First-principles data

When rhombohedral ZnSnPb$_{5}$Se$_{7}$ (R3m, rhombohedral) (uniaxial strain ε = +1% along [0001]) is calculated with GGA-PBEsol, the E$_{strained}$ − E$_{unstrained}$ is 0.365 meV/atom and the uniaxial stress σ (positive in tension) is 0.450 GPa.
Experiment gives SnAg3 (Pmmn) a density of 9.83 g/cm³ (aged filings). When orthorhombic SnAg$_{3}$ (Imm2, orthorhombic) is calculated with r²SCAN, the volumetric mass density is 9.672 g cm⁻³, the avg. NN distance r$_{NN}$ is 2.921 Å, the lattice parameter a is 3.078 Å, the cell parameter along the b axis is 9.530 Å, the lattice parameter c is 5.178 Å and the minimum distance from Sn to any other atom is 2.916 Å.
We ran r²SCAN on cubic CoCr$_{2}$ (Fd$\bar{3}$m, cubic) (remark: doubtful: a missing or small moment may come from starting with too little spin, or none) and found that its volumetric mass density is 8.106 g cm⁻³, its avg. NN distance r$_{NN}$ is 2.408 Å, its lattice parameter a is 6.439 Å and its mean bond length between the Co site and its 16 nearest neighbours is 2.699 Å.
When tetragonal Tl$_{5}$Cu (P4/mmm, tetragonal) is calculated with HSE (remark: doubtful: it includes the strain energy of another functional's geometry), the formation energy is 0.10 eV/atom.
When tetragonal Mn$_{2}$HfAs$_{2}$ (I4/mmm, tetragonal) ((110) biaxial strain, ε = +1%) is calculated with PET-OMat-S (machine-learned potential), the E$_{strained}$ − E$_{unstrained}$ is 1.959 meV/atom and the average in-plane normal stress (+ tensile, − compressive) is 1.851 GPa.
We ran GGA-PBEsol on tetragonal Mg$_{3}$Au$_{4}$Mn (I4/mmm, tetragonal) ((001) biaxial strain, ε = +1.5%) and found that its out-of-plane strain ε$_{⊥}$ for the (001) orientation is -2.105 %.
We ran HSE on alpha-UH2O4 (under biaxial strain of +1% in the (100) plane) and found that its calculated direct band gap is 3.970 eV and its harmonic mean of the directional hole effective masses is 1.344 mₑ.
We ran optB88-vdW on monoclinic AuNCO (Pm, monoclinic) and found that its conduction-band effective mass is 0.62 mₑ.
When orthorhombic Sn$_{2}$AuCu$_{5}$ (Amm2, orthorhombic) is calculated with SevenNet-l3i5 (machine-learned potential), the volume is 15.5 Å^3/atom.
When tetragonal GaInCdGeN$_{4}$ (I$\bar{4}$, tetragonal) (uniaxial strain ε = -3% along [100]) is calculated with GGA-PBEsol, the volume is 13.1 Å^3/atom.
We ran BLYP on monoclinic Hf$_{2}$In$_{2}$O$_{7}$ (C2/m, monoclinic) (remark: doubtful: it includes the strain energy of another functional's geometry) and found that its formation energy is -2.65 eV/atom.
When MnN (I4/mmm) is measured, the bulk modulus is 173 GPa (powder, X-ray diffraction in a diamond anvil cell). When zincblende MnN is calculated with SevenNet-0 (machine-learned potential), the bulk elastic modulus is 170 GPa.
We ran HSE on monoclinic Pd$_{5}$Re$_{3}$ (P2/m, monoclinic) (lattice fixed to that of Mn$_{3}$Pd$_{5}$) and found that its mean density of states in a window of roughly ±0.4 eV centred on E$_{F}$ is 0.907 states/eV per atom.
As measured, CO2 (solid, Pa-3) has a density of 1.563 g/cm³ (dry ice). We ran HSE06+D3 on orthorhombic CO$_{2}$ (Pbcn, orthorhombic) and found that its lattice parameter c is 5.962 Å, its volumetric mass density is 1.563 g cm⁻³ and its avg. NN distance r$_{NN}$ is 1.162 Å.
When tetragonal MnCdGe (P4/nmm, tetragonal) is calculated with GGA-PBEsol, the volume is 16.2 Å^3/atom.
We ran r2SCAN+rVV10 on monoclinic SnMnS$_{4}$ (P2/m, monoclinic) (AFM, alternating (001) planes) and found that its largest atomic spin magnetic moment is 3.241 Bohr magnetons and its energy relative to the FM-initialized state is -4.19 meV per Mn atom.